Simulation summary

r2SCAN+rVV10 run on RuVTe3 [P2_1/m] finished: mass density = 7.00 g/cm³, energy above the convex hull of competing phases = 258 meV per atom, E_coh = 4.07 eV/atom, electronic DOS g(EF) = 0.25 per eV per atom
r2SCAN+D4 run on rhombohedral antimony(III) selenide finished: volume per atom = 27.4 Å^3/atom; vs observed: Sb2Se3 (Pnma): volume = 27.09 Å³/atom (diffraction)
DFT (r2SCAN) run on Zr5Al3C [P63/mcm], (11-22) surface finished: surface energy σ = 1.85 J/m2
PET-MAD, by classical dynamics run on Y3BiTe2 [Immm], temperature: 1200 finished: average linear CTE (300–1200 K, MD with a universal MLIP) = 15.5 ppm/K
r2SCAN+rVV10 run on zinc-blende GeSi [F-43m] finished: electron density-of-states effective mass = 1.20 m0, density of states effective mass of holes mdh = 0.95 m0, minimum CB to CB+1 separation ΔE_min around the CBM = 0.31 eV, electron effective mass in the lightest direction = 0.29 m0, electron effective mass in the heaviest direction = 0.29 m0, energy separation between the CBM and the opposite-spin conduction band edge = 0.00 eV
hybrid DFT (HSE06) run on Ac3UO7 [Cmcm] finished: maximum atomic magnetic moment μ_max = 0.87 Bohr magnetons, magnetic polarization J = 0.06 T
DFT (r2SCAN) run on (111)-oriented yttrium hexaboride surface [Pm-3m] finished: E_vac − EF = 4.17 eV; vs observed: YB6 (Pm-3m): work function = 2.22 eV (thermionic emission)
r2SCANh run on LiCuTe [F-43m] finished: volume per atom = 18.9 Å^3/atom
DD-r2SCANH with spin-orbit coupling run on LaCuTeS [P2_1/c] finished: computed Eg = 0.92 eV
the study of adsorption in HSE06+D4 (starting from r2SCAN+rVV10's structures) run on Pb4SnTe5 [R-3m], (10-17) surface finished: oxygen adsorption energy E_ads at the HSE06-D4 level = 1.66 eV, sulfur adsorption energy E_ads at the HSE06-D4 level = 0.31 eV, E_ads(O) − E_ads(S) (HSE06+D4) = 1.354 eV
r2SCAN+rVV10 run on Ho2TeSe2 [Fddd], neutral point defect V_Se (remark: 4f moments left out) finished: vacancy-induced change in total magnetic moment = 1.07 Bohr magnetons
DFT (r2SCAN) run on Ba2PtCu [Amm2] finished: shear modulus = 15 GPa, Young's modulus (Y) = 38 GPa
DFT (r2SCAN) run on La4N3F [R-3m] finished: volume per atom = 18.4 Å^3/atom
r2SCAN+rVV10 run on Ag2HgSI2 [Cmc21] finished: volume per atom = 30.6 Å^3/atom; vs observed: volume = 30.60 Å³/atom (diffraction)
DFT (r2SCAN) run on Ca2Pd4Al3 [Cmce] finished: ρ(300 K) = 28.0 μΩ cm
r2SCAN+rVV10 run on (041)-oriented europium tribromide surface [Cmcm] (remark: perhaps lowered by a distortion) finished: surface energy σ = 0.18 J/m2
r2SCAN+rVV10 run on Ag2SiS3 [P21/c] finished: total magnetic moment per atom = 0.00 μB/atom
HSE06, as a correction to r2SCAN+rVV10 run on (10-2)-oriented ScTa3O9 surface [P2_1/m] finished: IP_HSE06 = 8.74 eV, hybrid-functional (HSE06) electron affinity at the most stable facet = 3.80 eV
DFT (r2SCAN) run on ScZr2Ni [Cmcm] finished: elongation of the equilibrium crystal habit = 1.08, equilibrium morphology flatness = 1.09, area fraction of the dominant facet family in the Wulff shape = 25.6 %, average surface energy of the equilibrium crystal shape = 1.64 J/m2, formation energy of a 5-nanometer particle = 0.042 eV/atom, ECS sphericity = 0.95
r2SCAN+rVV10 run on CaTi2Ir2 [I4/mmm] finished: volume per atom = 19.2 Å^3/atom
DFT (r2SCAN) run on Ti4InC2 [Cmcm] finished: mass density = 5.65 g/cm³, energy above the convex hull of competing phases = 125 meV per atom, E_coh = 5.85 eV/atom, electronic DOS g(EF) = 0.54 per eV per atom
DFT (r2SCAN) run on Ho6NiBi2 [P-62m] finished: bulk elastic modulus = 63 GPa
r2SCAN+rVV10 run on (110)-oriented LiMgPdSb surface [F-43m] finished: E_vac − EF = 2.69 eV
RPBE run on (110)-oriented VMo4Ge3 surface [I4/mcm] finished: hydrogen adsorption energy calculated with the RPBE functional = -0.47 eV